ordered W₀.₅Mo₀.₅Pd₂ (P4/mmm); EAM (force field); volume 15.9 Å³ per atom
CdZn2Te3 (Cc), Hg substituting for Cd, 1 in 6; HSE06 hybrid DFT; computed widest gap near the Fermi level 1.800 eV; computed gap between filled and empty levels 1.800 eV
FePd₂Ni₆(010) (C2/m), t_film = 5.3 Å; DFT (PBEsol); density of states within about 0.2 eV of the Fermi level 1.454 states/eV per atom; spin polarisation near the Fermi level -66.70 %; largest spin moment on one atom 3.146 μB
InAl3N2As2 (P3m1), (11-20) surface, 9.1 Å film; HSE12s (remark: doubtful: this k-mesh is coarse for a metal); electron affinity 4.29 eV
CsB₂TaO₆ (Pmn2₁), phosphorus replacing oxygen (site 1 of 4), 1 in every 24 substituted; DFT (PBEsol); substitution energy 6.74 eV
Sn₆S₂SeTe₃(010) (C2/m), t_film = 12.9 Å; DFT-LDA; computed smallest direct gap 0.640 eV
Cd₂Zn₄SSe₅ (Cm), aluminum replacing zinc (site 4 of 4), 1 in every 12 substituted; DFT (PBEsol) (remark: doubtful); substitution energy 0.74 eV
Sn₂InSbTe₅ (P2₁); r2SCAN+rVV10 (remark: doubtful: the k-points may have missed a band edge, or a crossing of bands); hole mass (harmonic mean over directions) 0.418 m_e
Cs₂NaAsBr₆ (Fm-3m), neutral cesium vacancy, 30-atom supercell, elemental reference states; r2SCAN+rVV10 (remark: doubtful: it includes the strain energy of another functional's geometry); formation energy 5.59 eV
Na₃Sr₃Sb₂Bi(10-10) (P-62m), t_film = 7.1 Å; HSE06 hybrid DFT; ionization potential 3.21 eV
ordered Cs₁.₅Na₁.₅As (R-3m), silicon replacing arsenic, 1 in every 8 substituted; DFT-LDA (remark: doubtful: the cell's symmetry or starting geometry may have kept it from a lower structure); computed gap between filled and empty levels 0.000 eV
Al₃B₂As₅ (Imm2); GAM; formation energy 0.31 eV per atom
Cs₂Cu₃SnF₁₂ (R-3m); DFT (PBEsol) (remark: not the ground state); largest spin moment on one atom 0.731 μB [experiment: Cs2Cu3SnF12 (monoclinic low-temperature phase, P21/c): ordered moment = 0.52 μB (for Cu, 10 K, neutron powder diffraction)]
Sc₃Rh(010) (Pnma), t_film = 12.6 Å; r2SCAN+SOC; work function 2.98 eV
Sn2OFBr (Cmme), (110) surface, 5.1 Å film; DFT (PBEsol); surface energy 0.20 J/m²
Hf₄RhPd(100) (Cmmm), t_film = 6.9 Å; DFT (PBEsol); work function 3.96 eV
HgZn₅Se₃Te₃ (P3m1), neutral tellurium self-interstitial, 36-atom supercell, elemental reference states; r2SCAN meta-GGA; formation energy 2.30 eV
CaCu₂P₂ (P4/nmm), neutral copper vacancy (4-fold site), 30-atom supercell, elemental reference states; PET-OMat-S (machine-learned potential); formation energy 0.90 eV
CdZn₂STe₂ (P3m1); mBEEF (remark: doubtful: it includes the strain energy of another functional's geometry); formation energy -0.61 eV per atom
Pt₃Ni₇ (Pmm2), cobalt replacing nickel (site 3 of 7), 1 in every 28 substituted; SOGGA; density of states within about 0.4 eV of the Fermi level 1.491 states/eV per atom; spin polarisation near the Fermi level -48.69 %; net spin moment of the cell 22.11 μB; largest spin moment on one atom 1.849 μB
V₃Ir(110) (Fm-3m), t_film = 10.5 Å; GAM; density of states within about 0.2 eV of the Fermi level 1.009 states/eV per atom
Ti₄C₂SnPb (P2/m); HSE12s; volume 15.1 Å³ per atom
palmierite-type Ba₃V₂O₈; r2SCAN meta-GGA; lattice constant a 5.790 Å; lattice constant c 21.34 Å [experiment: a = 5.762, c = 21.29 Å (Sr3(PO4)2 type, single crystal, X-ray diffraction)]
CuBSSe(010) (Cc), t_film = 7.2 Å; PBEsol+D3(BJ); ionization potential 5.17 eV
Ti6NbBi (Amm2); vdW-DF3-opt2; computed band gap 0.00 eV
TiAl2 (P63/mmc), Mn substituting for Ti, 1 in 12; DFT (PBEsol); substitution energy 1.64 eV
ordered PdTeSe₀.₅S₀.₅ (P3m1), freestanding sheet, N = 2 layers; r2SCAN meta-GGA; density of states within about 0.2 eV of the Fermi level 0.410 states/eV per atom
Y₃Se₂ (R-3c); PET-OMat-S (machine-learned potential); lowest optical phonon at the zone centre (negative if imaginary) -49.75 cm⁻¹
Pb₄GeTe₅ (C2/m), neutral lead vacancy (site 2 of 2), 30-atom supercell, elemental reference states; BLYP (remark: doubtful: it includes the strain energy of another functional's geometry); formation energy 1.42 eV
NbIr, (101) surface slab, thickness ≈ 9 Å; PBEsol+SOC; density of states within about 0.2 eV of the Fermi level 0.918 states/eV per atom
Pb2Sn3HgTe6 (P-1), neutral Sn vacancy (site 1 of 2), 36-atom cell, from the pure elements; r2SCAN meta-GGA; formation energy 0.60 eV
epsilon-Mn₄N, silver replacing manganese (12-fold site), 1 in every 32 substituted; DFT (PBEsol) (remark: doubtful); substitution energy 0.41 eV